Simulation summary

compound; space group; case; theory; remark; result; measured
monoclinic CuO48Si23; No. 5; -; r²SCAN; -; formation energy -2.87 eV/atom; -
cubic Ba2O6SrTe; No. 225; -; HSE06; -; calculated band gap 5.31 eV; -
tetragonal NbO32Sr16V7; No. 123; -; r²SCAN+U; the magnetic order is undecided; "largest atomic moment 1.36 μB; magnetisation 0.03 T; lead of parallel spins over the best other order -46 meV per magnetic atom"; -
cubic AlCo2V; No. 225; -; r²SCAN; -; volume 11.7 Å³/atom; -
(111) cubic CuGa5O8 surface; No. 216; -; r²SCAN; -; surface energy 1.04 J/m2; -
monoclinic Al3N4Y; No. 8; point defect Ni_i; r²SCAN; -; "volume that one added Ni atom takes up 19.2 Å³; change of the cell's net moment with one Ni atom added 0.00 μB"; -
BaMn(PO4)F2; P21/c; (011) surface; r²SCAN+U; may be polar; surface energy 0.84 J/m2; -
monoclinic Gd2LiO6Ru; No. 14; -; r²SCAN; -; bulk modulus 134 GPa; -
cubic Mg3Se4Zn; No. 215; -; the study of doping limits (r²SCAN, against HSE06's band edges); -; n-type doping limit below the conduction-band bottom -0.19 eV; -
(010) triclinic Ag16BiSe32Y15 surface; No. 1; -; r²SCAN; -; surface energy 0.50 J/m2; -
cubic In5La3O12; No. 230; NSP calculation; HSE06; -; volume 14.9 Å³/atom; -
monoclinic BiCuO2; No. 11; -; DD-r²SCANH with spin-orbit coupling; -; calculated band gap 1.88 eV; -
(100) orthorhombic Ga3Zr2 surface; No. 43; -; GGA-PBEsol; -; surface energy 1.77 J/m2; -
chalcopyrite ZnGeSb2; I-42d; interstitial Ga; a hydrogen-like model (on r²SCAN's band mass); a hydrogen-like estimate; "defect's donor level, below the conduction-band bottom 0.00 eV; defect's deepest level, from the nearer band edge 0.00 eV"; -
hexagonal AlTe; No. 194; -; r²SCAN+rVV10; -; volume 31.4 Å³/atom; -
β-NaFeO2-type InLiSe2; -; -; r²SCAN+rVV10; -; net magnetic moment 0.00 μB/atom; -
orthorhombic AgAsCaO4; No. 62; -; r²SCAN; -; "density 4.61 g/cm³; energy above competing phases 6 meV/atom; cohesive energy 4.57 eV/atom"; -
tetragonal Al47MnSc16; No. 139; -; r²SCAN; -; bulk modulus 93 GPa; -
(10-1) monoclinic BeHf6N4 surface; No. 12; -; the study of adsorption in HSE06+D4 (starting from r²SCAN's structures); -; adsorption energy of O by HSE06+D4 -2.712 eV; -
orthorhombic Fe5GaNi6; No. 71; -; r²SCAN; -; volume 11.3 Å³/atom; -
(013) orthorhombic CuLa3Sn2 surface; No. 62; -; GGA-PBEsol; -; surface energy 0.87 J/m2; -
triclinic Cu7KP16; No. 1; -; r²SCAN; -; formation energy -0.12 eV/atom; -
orthorhombic La5Sn2Tc; No. 72; NSP calculation; r²SCAN+rVV10; -; calculated band gap 0.00 eV; -
Mg4Mn5Te3O18; C2/c; (10-1) surface; r²SCAN+U; may be polar; surface energy 1.02 J/m2; -
tetragonal GaNdSb2; No. 122; -; HSE06; -; "density 7.15 g/cm³; energy above competing phases 65 meV/atom"; GaNdSb2 (tetragonal, I41/amd): density 7.209 g/cm³ (single crystal, calculated from X-ray cell)
orthorhombic CaSiSr; No. 62; -; G0W0 with spin-orbit coupling; -; calculated band gap 0.99 eV; -
Sr4CdO5; I4/m; -; r²SCAN+U, scaled to measurement; -; energy of Mn²⁺'s emission from r2SCAN+U 2.12 eV; -
α-ZnP2; P43212; -; r²SCAN+rVV10; -; calculated band gap 1.58 eV; band gap 2.18 eV (single crystal, 293 K)
tetragonal SiTi8; No. 139; -; r²SCAN; -; bulk modulus 122 GPa; -
(311) cubic HfNi4Pd surface; No. 216; -; r²SCAN; -; surface energy 2.40 J/m2; -
tetragonal BaNb2O7Rb2; No. 139; -; r²SCAN; -; calculated band gap 1.93 eV; -
triclinic Al7MnO48W12; No. 1; -; r²SCAN; -; volume 15.4 Å³/atom; -